First-principles data

Ba2Cu3O7Y (#47), +2% strain applied along the [100] axis | r2SCAN | longest Y–neighbour distance in the first coordination sphere 2.397 angstrom | average Poisson strain -0.679 %
SnSe, sheet, +2% biaxial strain in its plane | HSE06@PBE | E_vac − E_CBM 3.36 eV
TaNbC2 (P3m1), on the lattice of TaNbN2 | r²SCAN+SOC | near-Fermi-level density of states (DOS, window half-width ≈ 0.2 eV) 0.621 states/eV per atom | average Fermi velocity 4.095 10⁵ m/s
H2LiN (#70) | PBE+D3(BJ) | frequency of the lowest Γ-point optical mode (negative values denote imaginary frequencies) -85.83 cm⁻¹ | average ε_∞ 2.813 | static refractive index n(0) averaged over directions 1.677
Hf2S3Se5Zr2 (#156), biaxially strained by +3% in the (0001) plane | r2SCAN | effective mass of electrons 0.60 m₀
BiLiMg14O16 (#123), biaxially strained by +1% in the (001) plane | PBEsol | theoretical E_g 2.20 eV
alpha-Si3N4 (P31c), +2.4% uniaxial strain along [0001] | PBE (remark: doubtful) | E(ε) − E(0) 7.051 meV/atom
Cd5MgO6 (#157) | PBEsol+D3(BJ) (remark: doubtful: it includes the strain energy of another functional's geometry) | enthalpy of formation -1.27 eV/atom
BiIn (#129), +1.2% strain applied along the [001] axis | PBE+D3(BJ) | atomic volume 29.9 Å³ per atom [experimental value: unstrained BiIn (P4/nmm): volume = 29.88 Å³/atom (diffraction)]
BiSb5Se6 (#156) | LDA | theoretical E_g 0.00 eV
AlLuO3 (#140) | HSE06@PBE | theoretical E_g 5.93 eV
HfO4W (#123), -1.5% strain applied along the [001] axis | SCAN | near-Fermi-level density of states (DOS, window half-width ≈ 0.2 eV) 0.545 states/eV per atom
MoReS8W2 (#44) | PBE+D3(BJ) | atomic volume 17.3 Å³ per atom
InGa2AlS6 (R3) | SevenNet-0 (machine-learned potential) | frequency of the lowest Γ-point optical mode (negative values denote imaginary frequencies) 48.99 cm⁻¹
AlCuTe2 (#122), -1.2% strain applied along the [110] axis | PBEsol | frequency of the lowest Γ-point optical mode (negative values denote imaginary frequencies) 54.04 cm⁻¹
Bi2Te3 (#166) | PET-OMat-S+D3(BJ) (machine-learned potential) | compression modulus 41 GPa [experimental value: bulk modulus = 32.5 GPa (alpha, rhombohedral tetradymite)]
tetradymite-type Sb2SeTe2 | r²SCAN+D3(BJ) (remark: doubtful: it includes the strain energy of another functional's geometry) | enthalpy of formation -0.19 eV/atom
corundum (Al2O3), under 15 GPa pressure | r2SCAN | theoretical minimum direct band gap 7.768 eV [experimental value: Al2O3 (α, R-3c) at ambient pressure: band gap = 8.8 eV (direct)]
Al4CoCu2Rh (#123) | SevenNet-l3i5 (machine-learned potential) | compression modulus 154 GPa
Ge2PbSi (#156), under 3 GPa pressure | PBE | atomic volume 25.6 Å³ per atom
Cd2Zn2S3Se (P3m1), +3.6% uniaxial strain along [1-100] | PBE+D3 | effective mass of electrons 0.13 m₀
Ge-II | PET-OMat-S (machine-learned potential) | atomic volume 19.3 Å³ per atom [experimental value: Ge (Fd-3m): volume = 22.64 Å³/atom (298 K, diffraction)]
Cr3GeO8 (#47) | PBE | atomic volume 9.7 Å³ per atom
MgO4Ti2 (#227), biaxially strained by +2% in the (001) plane | LDA | near-Fermi-level density of states (DOS, window half-width ≈ 0.4 eV) 0.605 states/eV per atom | largest atomic spin magnetic moment 0.000 μ_B
hexagonal close-packed Zr | PBEsol (remark: doubtful) | average Fermi velocity 2.871 10⁵ m/s
Ba2O6TiZr (#38), biaxially strained by -1% in the (100) plane | HSEsol | theoretical E_g 4.21 eV [experimental value: unstrained Ba2O6TiZr (alloy, Pm-3m): band gap = 3.3 eV (diffuse reflectance)]
Mg2GeSiO6 (R3), +1% biaxial strain in the (0001) plane | HSE06@PBE | theoretical minimum direct band gap 6.325 eV
GeSi3Ti2 (#21) | r2SCAN | a 4.842 angstrom | cell length b 8.337 angstrom | unit-cell parameter c 8.590 angstrom | density 4.839 g cm⁻³ | mean distance to the closest neighbouring atom 2.535 angstrom | shortest Ti nearest-neighbour distance 2.545 angstrom
Pb4SSe2Te (#8), biaxially strained by +1.5% in the (100) plane | MACE-MPA-0 (machine-learned potential) | E(ε) − E(0) 2.324 meV/atom | mean in-plane stress (negative in compression) 0.781 GPa
IOPSb2 (#129) | r2SCAN (remark: doubtful) | near-Fermi-level density of states (DOS, window half-width ≈ 0.2 eV) 0.070 states/eV per atom
HgZnTe2 (R3m) | r2SCAN | atomic volume 31.7 Å³ per atom
AuBi4 (P4/nbm), on the lattice of PtBi4 | r2SCAN | electronic DOS g(E_F) 0.515 states/eV per atom